Compound  Symmetry  Method  Remark  Mean atomic volume [Å3/atom]  expt.
NbOs$_{6}$W  P$\bar{3}$m1  r²SCAN  -  14.7  -
A15 GeNb$_{3}$  -  LDA  -  16.6  volume 17.25 Å³/atom (diffraction)
CaH$_{4}$Pt  Immm  HSE  -  10.9  -
Mg$_{4}$SnTe$_{5}$  Imm2  PET-OMat-S (machine-learned potential)  -  36.7  -
YMn3Ga4O12  Im-3  HSE  not the ground state  9.9  -
L12 Pd$_{3}$Pu  Pm$\bar{3}$m  GGA-PBEsol  -  16.4  volume 17.29 Å³/atom (diffraction)
Fe$_{2}$O$_{6}$Y  P$\bar{3}$1m  GGA-PBEsol  -  10.9  -
1T-S$_{2}$Ti  -  rev-vdW-DF2  -  18.7  volume 18.96 Å³/atom (diffraction)